Computed values

Within GGA-PBEsol, Li incorporated on the Na sublattice (Li$_{Na}$) in Ga1 Na1 O2 in I$\bar{4}$2d (1 out of 8) is found to have an energy of substitution of -0.3 eV. The (101) surface of Ag5 Mg1 Sc4 in P4/mmm (film thickness 9.8 Å) was studied in r²SCAN, where its E$_{vac}$ − E$_F$ equals 3.6 eV. Mn5Si3-type Y$_5$Si$_3$ was studied in HSE, where its electronic density of states near the Fermi level (within about 0.4 eV) equals 0.442 states/eV per atom. Within HSE, Cs2 O3 S1 in P$\bar{3}$m1 is found to have a reciprocal of the direction-averaged inverse hole effective mass of 2.317 m_0. A sheet of Pb2CdI6 in P-31m (1 layer) was studied in TASK, where its ionization potential equals 6.7 eV. Within r²SCAN, Pb incorporated on the In sublattice (Pb$_{In}$) (12-fold site) in Fe1 In5 La1 in P4/mmm (1 out of 20) (remark: not the ground state) is found to have a lattice parameter along the a axis of 4.700 Å, a lattice parameter c of 7.784 Å, a ⟨d⟩ from the doped site to its 12 NNs of 3.379 Å and a volume change per atom of 0.670 %. In substituting for Ca (11-fold site) in Ca3SiO in Imma (1 in 18) was studied in GGA-PBEsol (remark: doubtful), where its total magnetic moment per cell equals 0.386 μ_B and its largest local magnetic moment (spin contribution) equals 0.046 μ_B. Within r²SCAN, La2PTe in Pmmn is found to have a formation enthalpy of -1.9 eV/atom. Measurements on MnCoGe (P63/mmc) find an ordered moment of 2.4 μB (hexagonal Ni2In-type, for Mn, NMR). hexagonal MnCoGe was studied in GAM, where its electronic density of states near the Fermi level (within about 0.4 eV) equals 0.672 states/eV per atom, its spin polarization near E$_F$ equals -35.49 % and its largest local magnetic moment (spin contribution) equals 3.501 μ_B. Ge1 Mg2 N4 Sn1 in Pc was studied in HSE, where its mean nearest-neighbour (NN) distance of germanium for a coordination number of 4 equals 1.864 Å and its mean nearest-neighbour (NN) distance of tin for a coordination number of 4 equals 2.055 Å. Ge incorporated on the Ta sublattice (Ge$_{Ta}$) in M'-GdTaO$_4$ (1 out of 4) was studied in HSE, where its calculated largest energy gap near the Fermi level equals 4.995 eV, its calculated energy separation between the highest filled and lowest empty states equals 0.000 eV, its total magnetic moment per cell equals 27 μ_B and its largest local magnetic moment (spin contribution) equals 6.846 μ_B. Within HISS, Zr incorporated on the Hf sublattice (Zr$_{Hf}$) in Hf2 Rh5 V1 in Pbam (1 out of 8) is found to have an electronic density of states near the Fermi level (within about 0.4 eV) of 0.406 states/eV per atom.